Zr3Ti5Si8 (Pmm2), at 4 GPa by PBE → longest Si–X distance (X = first-shell neighbor) 3.196 Å, volume strain εV -3.246 %
ordered Zn0.5Cd0.5S0.5Se0.5 (Pm) by r²SCAN → V/N 24.0 Å3/atom
Al2CaO6Sn (R32), pressurized to 10 GPa by r²SCAN → theoretical Eg (direct) 1.866 eV
SrCaSn (Pnma) by PBEsol → theoretical energy band gap 0.29 eV
hexagonal La2O3, +1.5% biaxial strain in (10-10), no Poisson relaxation by HSE06@PBE → theoretical Eg (direct) 5.854 eV; vs expt.: La2O3 (C-form, Ia-3): optical gap = 5.6 eV (film, onset of strong absorption, UV absorption edge)
S2V (Pa-3), biaxial ε∥ = +1%, (001) plane by PBEsol → density 3.946 g/cm³, ⟨dNN⟩ 2.380 Å, shortest S–neighbor distance in the first coordination shell 2.380 Å, longest S–X distance (X = first-shell neighbor) 2.664 Å, out-of-plane strain normal to (001) -0.649 %
Cd2Zn3S3Se2 (R3m), -3% uniaxial strain along [0001] by PBEsol → V/N 22.4 Å3/atom
YInF6 (P4/mmm), +1.5% biaxial strain in the (110) plane by GW (G0W0 from PBEsol) → theoretical energy band gap 8.15 eV
CFe4GeTi2 (R-3m) by PET-OMat-S (machine-learned potential) (remark: without LO-TO splitting) → highest optical phonon frequency at Γ 345 cm^-1
CdMg2O6Zn3 (Cm) by PBE0@PBE → theoretical Eg (direct) 3.584 eV
As2Mn2Sr (P-3m1), FM spin arrangement by LDA → V/N 18.6 Å3/atom
alpha-Ta5Si3 (I4/mcm), -3% biaxial strain in the (110) plane by PBE → V/N 15.4 Å3/atom; vs expt.: unstrained Ta5Si3 (I4/mcm): volume = 15.44 Å³/atom (diffraction)
ordered Sc0.5Al0.5N (R-3m), biaxial ε∥ = +2.4%, (10-10) plane by PBE → hole conductivity effective mass (directional harmonic mean) 0.473 m₀, E_strain 16.34 meV per atom, average in-plane stress (σxx + σyy)/2 (tensile > 0) 10.41 GPa
Cl6Cs2LaNa (P4/mmm) by MACE-MPA-0 (machine-learned potential) → formation energy -2.23 eV/atom; vs expt.: Cl6Cs2LaNa (ideal cryolite (elpasolite), cubic, Fm-3m): formation enthalpy = -2391 kJ/mol (single crystal, 298 K, solution calorimetry with thermochemical cycle)
HfO4Sn (P2_1/m), ordering with P21/m symmetry, 60% of pairs unlike by PBEsol (remark: doubtful: it includes the strain energy of another functional's geometry) → configurational energy relative to the ordered P21/m structure containing 40% unlike pairs 9.170 meV per atom
hexagonal O2SY2, +2% biaxial strain in (11-20), no Poisson relaxation by LDA → CBM effective mass 0.67 m₀
AlO3Y (R-3c), biaxial ε∥ = +2.25%, (0001) plane by PBE (remark: without LO-TO splitting) → highest optical phonon frequency at Γ 698 cm^-1
GeSc2SeTe3 (Imm2), biaxial ε∥ = +4.5%, (100) plane by AM05 → hole conductivity effective mass (directional harmonic mean) 0.262 m₀
NaCuS (P4/nmm), +3% biaxial strain in the (001) plane by PBEsol → unit-cell parameter a 3.978 Å, c lattice constant 6.423 Å, density 3.875 g/cm³, ⟨dNN⟩ 2.561 Å, shortest S–neighbor distance in the first coordination shell 2.419 Å, longest S–X distance (X = first-shell neighbor) 2.419 Å
B2 LaMg (Pm-3m) by PBEsol → V/N 29.8 Å3/atom; vs expt.: volume = 31.17 Å³/atom (diffraction)
ordered Sr0.5Ca0.5Hf0.5Zr0.5O3 (F-43m) by MACE-MPA-0 (machine-learned potential) → formation energy -3.38 eV/atom
Ag2GaAlS4 (I-4), +2.4% biaxial strain in the (001) plane by r2SCANh+D4 → theoretical energy band gap 2.65 eV
Ag2BaPb (R-3m), -1% strain applied along the [0001] axis by PBEsol (remark: doubtful) → E_strain 0.344 meV per atom
ordered In0.5Ga0.5As0.5Sb0.5 (Pmm2) by PBEsol+D3(BJ) (remark: without LO-TO splitting) → highest optical phonon frequency at Γ 230 cm^-1
ordered Ge1.5Si1.5N4 (Cc) by PBE → V/N 11.7 Å3/atom
Al2Bi2Ga2S9 (Pbam) by HSE06@PBE → theoretical Eg (direct) 2.257 eV
ordered Ta0.75Nb0.25W0.25Mo0.75 (Cmm2) by PBE (remark: without LO-TO splitting) → highest optical phonon frequency at Γ 224 cm^-1
CMo2N3Ti2 (P3m1), -1.5% strain applied along the [0001] axis by rev-vdW-DF2 (remark: doubtful) → net spin moment 0.12 μ_B/atom
O5TaV (Pm), pressurized to 1.5 GPa by r²SCAN → hole conductivity effective mass (directional harmonic mean) 1.945 m₀
rutile (O2Ti) by HSE03 → theoretical energy band gap 2.97 eV; vs expt.: band gap = 3.06 eV (rutile, 298 K, stated as direct)
Ge3N8Zr3 (C2), biaxial ε∥ = -1%, (100) plane by PBEsol → CBM effective mass 0.62 m₀
ZrMnSi (Pnma), spins ferromagnetic by PBE → net spin moment 0.50 μ_B/atom